Calculations on GeSi2O6 (C2) (-1.6% uniaxial strain along [001]) with DFT (LDA) yield an atomic volume of 12.0 Å^3/atom.
With DFT-PBE, we obtain for IrCu3N (#221) an atomic volume of 11.7 Å^3/atom.
With DFT-r2SCAN, we obtain for hcp Co an atomic volume of 10.6 Å^3/atom. Measurements on it find a volume of 11.07 Å³/atom (diffraction).
With r2SCAN+rVV10, we obtain for ReMoO6 (#90) an atomic volume of 13.1 Å^3/atom.